DFT results

compound, space group, case, functional, volume [Å³/atom], lab value
In2AlP2As, No. 156, -, LDA, 24, -
ordered Cd0.5Zn0.5S0.5Se0.5, No. 160, -, PET-OMat-S (machine-learned potential), 25, -
ScBN2, Cm, -, PET-OMAD-S (machine-learned potential), 11, -
ordered PbCdSe0.5Te1.5, No. 47, -, PBE, 31, -
V3Fe3Sn2, No. 187, +4.5% uniaxial strain parallel to [0001], PBE, 15, -
Ni3Ru2Al3, Pmm2, -, revTPSS, 12, -
W3Ge2Si4, No. 8, +1.5% (001) biaxial strain, PBE, 15, -
InGaZnO4, No. 160, +0.8% (0001) biaxial strain, PBE, 12, -
ordered LiCl0.2Br0.8, No. 139, -, PBE, 20, -
ordered Si0.5Sn0.5, No. 156, -, PBE, 28, -
LaCrTeO6, No. 163, -, MACE-MPA-0 (machine-learned potential), 14, -
Pb3Si3CGe5, No. 156, -, LDA, 23, -
SrZrO3, No. 160, -, PET-OMat-S+D3(BJ) (machine-learned potential), 14, SrZrO3 (Pnma): volume 13.79 Å³/atom (diffraction)
ordered Zr0.5Hf0.5SSe, No. 164, -, PBE+D3(BJ), 23, -
Na2Be3S4, P-6m2, +2.4% biaxial strain in the (0001) plane, PBE, 21, -
Sc4AlGaN6, No. 12, +2.4% (001) biaxial strain, r2SCAN, 11, -
rock salt SnTe, -, -, AM05, 31, volume 31.45 Å³/atom (diffraction)
wolframite-type ScNbO4, No. 13, -, rSCAN, 12, -
Mg2InVO6, Cc, -, PBE, 12, -
alpha-quartz GeO2, -, -, rigid-ion Morse (force field), 17, "volume 13.54 Å³/atom (298 K, diffraction)"
Cu2CdGeTe4, No. 82, +0.75% (110) biaxial strain, PBE, 30, -
RuCoSi4, R-3m, at 20 GPa, PET-OMat-S (machine-learned potential), 13, -
cubic perovskite CaMoO3, Pm-3m, -, PW91, 12, CaMoO3 (Pnma): volume 11.84 Å³/atom (diffraction)
BaSrHfSnO6, No. 47, -, r2SCAN, 14, -
SrPbTi2O6, No. 123, -, PBE, 12, -
NiAs-type CrSb, No. 194, P = 5 GPa, LDA, 18, CrSb (P63/mmc) at ambient pressure: volume 19.88 Å³/atom (diffraction)
Ni2CuIn3, Cmmm, -, LDA, 17, -
Hf3N2O3, No. 63, P = 4 GPa, PBE, 14, -
Pt2Ge, Pnma, -, r2SCAN, 16, -
rock salt LuBi, No. 225, +1.6% uniaxial strain parallel to [111], PBEsol, 29, -
ThY, No. 221, -, SevenNet-0 (machine-learned potential), 32, -
TaWAl10, No. 149, +2.4% uniaxial strain parallel to [11-20], EAM (force field), 17, -